DFT results

Formula, Symmetry, Method, Remark, Result, experimental value
yttrium orthoaluminate, Imma, DFT (r2SCAN), -, ion-clamped dielectric constant 3.93; lattice contribution to the permittivity ε_latt 18.4; refraction index 1.98; optical birefringence 0.064; sub-bandgap reflectance 0.109; electronic polarizability volume 5.97 Å³ per formula unit, "YAlO3 (Pnma): size of the birefringence 0.017 (single crystal, at 589 nm); YAlO3 (orthorhombic distorted perovskite (Pbnm), Pnma): electronic permittivity 3.7 (single crystal, along c, 300 K, spectroscopic ellipsometry); YAlO3 (orthorhombic, Pnma): refractive index 1.938 (single crystal, at 589 nm, birefringent)"
SrAg2S2, P-3m1, hybrid DFT (HSE06), -, ion-clamped dielectric constant 5.80; refraction index 2.41; optical birefringence 0.013; sub-bandgap reflectance 0.171; electronic polarizability volume 16.4 Å³ per formula unit, -
Ga5P3Se2S, Pmm2, DFT (r2SCAN), -, ion-clamped dielectric constant 7.84; lattice contribution to the permittivity ε_latt 2.86; refraction index 2.80; optical birefringence 0.040; sub-bandgap reflectance 0.224; electronic polarizability volume 40.1 Å³ per formula unit, -
brannerite-type copper metavanadate, C2/m, hybrid DFT (HSE06), -, ion-clamped dielectric constant 5.13; refraction index 2.26; optical birefringence 0.190; sub-bandgap reflectance 0.150; electronic polarizability volume 13.7 Å³ per formula unit, -
Sr3Cr2O8, P1, r²SCAN+U and HSE06, -, ion-clamped dielectric constant 3.68; refraction index 1.92; optical birefringence 0.015; sub-bandgap reflectance 0.099; electronic polarizability volume 20.3 Å³ per formula unit; highest polar longitudinal optical phonon frequency 965 cm-1, -
Ba3Pb2(BO3)3Cl, C2221, DFT (r2SCAN), -, ion-clamped dielectric constant 3.57; lattice contribution to the permittivity ε_latt 11.2; refraction index 1.89; optical birefringence 0.021; sub-bandgap reflectance 0.095; electronic polarizability volume 33.1 Å³ per formula unit, -
Al2WO6, P-31m, hybrid DFT (HSE06), -, ion-clamped dielectric constant 4.56; refraction index 2.14; optical birefringence 0.117; sub-bandgap reflectance 0.131; electronic polarizability volume 10.8 Å³ per formula unit, -
Sr2SnSeS3, Ama2, hybrid DFT (HSE06), -, ion-clamped dielectric constant 4.86; refraction index 2.20; optical birefringence 0.049; sub-bandgap reflectance 0.141; electronic polarizability volume 26.0 Å³ per formula unit, -
CaGaO(BO3), Ccc2, DFT (r2SCAN), -, ion-clamped dielectric constant 2.71; lattice contribution to the permittivity ε_latt 4.01; refraction index 1.65; optical birefringence 0.061; sub-bandgap reflectance 0.060; electronic polarizability volume 8.15 Å³ per formula unit, -
MgCoCrS4, Imma, hybrid DFT (HSE06), -, ion-clamped dielectric constant 7.42; refraction index 2.72; optical birefringence 0.151; sub-bandgap reflectance 0.214; electronic polarizability volume 20.2 Å³ per formula unit, -
CuC10N4H4S4Cl2, P-1, hybrid DFT (HSE06), -, ion-clamped dielectric constant 4.02; refraction index 2.01; optical birefringence 0.697; sub-bandgap reflectance 0.112; electronic polarizability volume 39.9 Å³ per formula unit, -
SrCa(O2)2, C2, DFT (r2SCAN), -, ion-clamped dielectric constant 3.14; lattice contribution to the permittivity ε_latt 5.23; refraction index 1.77; optical birefringence 0.172; sub-bandgap reflectance 0.077; electronic polarizability volume 8.25 Å³ per formula unit, -
MnV(P2O7)2, P1, r²SCAN+U and HSE06, -, ion-clamped dielectric constant 3.55; lattice contribution to the permittivity ε_latt 8.89; refraction index 1.88; optical birefringence 0.198; sub-bandgap reflectance 0.094; electronic polarizability volume 27.9 Å³ per formula unit, -
CuScAs2O7, C2, DFT (r2SCAN), -, ion-clamped dielectric constant 4.21; lattice contribution to the permittivity ε_latt 8.80; refraction index 2.05; optical birefringence 0.237; sub-bandgap reflectance 0.119; electronic polarizability volume 17.1 Å³ per formula unit, -
Ti2TeS6, C2/m, r²SCAN and r²SCAN+rVV10, -, ion-clamped dielectric constant 15.8; lattice contribution to the permittivity ε_latt 69.4; refraction index 3.97; optical birefringence 2.491; sub-bandgap reflectance 0.357; electronic polarizability volume 38.6 Å³ per formula unit, -
MnZrS3, P21/m, r²SCAN and PBEsol+U, -, ion-clamped dielectric constant 11.3; lattice contribution to the permittivity ε_latt 9.07; refraction index 3.36; optical birefringence 0.363; sub-bandgap reflectance 0.293; electronic polarizability volume 17.4 Å³ per formula unit, -
La3MoN5, I4/mcm, DFT (r2SCAN), has imaginary modes, ion-clamped dielectric constant 8.86; refraction index 2.98; optical birefringence 0.118; sub-bandgap reflectance 0.247; electronic polarizability volume 24.4 Å³ per formula unit; highest polar longitudinal optical phonon frequency 842 cm-1, -
VSe, P63/mmc, r²SCAN and HSE06, -, ion-clamped dielectric constant 8.22; lattice contribution to the permittivity ε_latt 1.85; refraction index 2.87; optical birefringence 0.144; sub-bandgap reflectance 0.233; electronic polarizability volume 6.21 Å³ per formula unit, -
TlDyTe2, R-3m, hybrid DFT (HSE06), -, ion-clamped dielectric constant 8.72; refraction index 2.95; optical birefringence 0.099; sub-bandgap reflectance 0.244; electronic polarizability volume 23.3 Å³ per formula unit, -
BaYZn3GaO7, P63mc, DFT (r2SCAN), has imaginary modes, ion-clamped dielectric constant 3.77; refraction index 1.94; optical birefringence 0.000; sub-bandgap reflectance 0.103; electronic polarizability volume 20.5 Å³ per formula unit; highest polar longitudinal optical phonon frequency 680 cm-1, -
Ba4CoRe2O12, R-3m, hybrid DFT (HSE06), -, ion-clamped dielectric constant 4.57; refraction index 2.14; optical birefringence 0.045; sub-bandgap reflectance 0.131; electronic polarizability volume 34.0 Å³ per formula unit, -
NaYS2, R-3m, hybrid DFT (HSE06), -, ion-clamped dielectric constant 4.59; refraction index 2.14; optical birefringence 0.230; sub-bandgap reflectance 0.132; electronic polarizability volume 11.8 Å³ per formula unit, -
TlMnP3O9, Pnma, r²SCAN+U and HSE06, has imaginary modes, ion-clamped dielectric constant 2.57; refraction index 1.60; optical birefringence 0.028; sub-bandgap reflectance 0.054; electronic polarizability volume 17.5 Å³ per formula unit; highest polar longitudinal optical phonon frequency 1349 cm-1, -
Ta2Rh2GaSb, I-42d, hybrid DFT (HSE06), -, ion-clamped dielectric constant 17.1; refraction index 4.14; optical birefringence 0.002; sub-bandgap reflectance 0.373; electronic polarizability volume 22.3 Å³ per formula unit, -
Ge(SeO3)2, Pa-3, DFT (r2SCAN), -, ion-clamped dielectric constant 3.51; lattice contribution to the permittivity ε_latt 4.22; refraction index 1.87; optical birefringence 0.000; sub-bandgap reflectance 0.092; electronic polarizability volume 12.9 Å³ per formula unit, -
Cs5SiP3, Pnma, hybrid DFT (HSE06), -, ion-clamped dielectric constant 5.33; refraction index 2.31; optical birefringence 0.271; sub-bandgap reflectance 0.157; electronic polarizability volume 45.4 Å³ per formula unit, -
Li2ZnSnS4, Pc, hybrid DFT (HSE06), -, ion-clamped dielectric constant 4.48; refraction index 2.12; optical birefringence 0.046; sub-bandgap reflectance 0.128; electronic polarizability volume 22.0 Å³ per formula unit, -
europium(II) tetraborate, Pmn21, r²SCAN and HSE06, -, ion-clamped dielectric constant 3.16; lattice contribution to the permittivity ε_latt 6.42; refraction index 1.78; optical birefringence 0.002; sub-bandgap reflectance 0.078; electronic polarizability volume 10.1 Å³ per formula unit, -
sodium nickel carbonophosphate, P21/m, hybrid DFT (HSE06), -, ion-clamped dielectric constant 2.51; refraction index 1.58; optical birefringence 0.066; sub-bandgap reflectance 0.051; electronic polarizability volume 11.8 Å³ per formula unit, -
BaBi2Al2O7, R32, DFT (r2SCAN), -, ion-clamped dielectric constant 3.37; lattice contribution to the permittivity ε_latt 8.15; refraction index 1.84; optical birefringence 0.121; sub-bandgap reflectance 0.087; electronic polarizability volume 22.4 Å³ per formula unit, -
Sr2MnMoO6, P21/c, r²SCAN+U and HSE06, -, ion-clamped dielectric constant 4.81; lattice contribution to the permittivity ε_latt 29.2; refraction index 2.19; optical birefringence 0.008; sub-bandgap reflectance 0.140; electronic polarizability volume 17.2 Å³ per formula unit, -
La(SeO3)F, P-1, DFT (r2SCAN), -, ion-clamped dielectric constant 2.81; lattice contribution to the permittivity ε_latt 5.86; refraction index 1.68; optical birefringence 0.208; sub-bandgap reflectance 0.064; electronic polarizability volume 10.4 Å³ per formula unit, -